Simulation summary

| Formula | Space group | Method | Cell volume per atom [Å^3/atom] | observed |
|---|---|---|---|---|
| rhombohedral HgPdF₆ | R3̄ | r2SCAN+rVV10 | 13.4 | - |
| tetragonal CeMn₄Al₈ | I4/mmm | DFT (r2SCAN) | 15.8 | - |
| orthorhombic La₂RhIr₃Si₄ | Ibam | DFT (r2SCAN) | 17.6 | - |
| tetragonal Tm₂WO₆ | P4₂/mnm | DFT (PBE) | 13.3 | - |
| rhombohedral AgSbTe₂ | - | hybrid DFT (HSE06) | 28.3 | AgSbTe2 (P4/mmm): volume 27.91 Å³/atom (293 K, diffraction) |
| monoclinic KCu₃Si₄O₁₂ | C2/m | DFT (r2SCAN) | 11.8 | - |
| monoclinic La₂CoSnO₆ | P2₁/c | r2SCAN+U | 13.1 | - |
| ScZrAl4 | P63mc | DFT (r2SCAN) | 17.7 | - |